CdCl₂ (space group R3̄m), +2% biaxial strain in the (0001) plane by DFT-LDA -> calculated lowest direct band-gap energy E_dir 3.051 eV [measured: unstrained CdCl2 (R-3m): band gap 6.4 eV (single crystal, near-normal-incidence reflectance)]
CsPbI₃ (space group Pm3̄m), on the lattice of RbPbI3 by MS2 -> calculated lowest direct band-gap energy E_dir 1.269 eV
Sb₃ScSe₂Te₄, freestanding sheet, on the lattice of Sb3GaSe2Te4 by GGA-PBE -> calculated lowest direct band-gap energy E_dir 1.037 eV
SrPbTi₂O₆ (space group P4/mmm), -1% biaxial strain in the (001) plane by vdW-DF-cx -> calculated lowest direct band-gap energy E_dir 2.055 eV
zinc blende SiGe by GW (G0W0 from PBE) -> calculated lowest direct band-gap energy E_dir 2.472 eV
In₄TeSeS₂, freestanding sheet, +1% uniaxial strain in its plane, at right angles to a shortest lattice vector by r²SCAN -> calculated lowest direct band-gap energy E_dir 1.745 eV
In₂AlP₂Sb (space group Imm2) by PBE0 -> calculated lowest direct band-gap energy E_dir 1.782 eV
GeTe, sheet, +1% biaxial strain in its plane by GGA-PBEsol -> calculated lowest direct band-gap energy E_dir 0.814 eV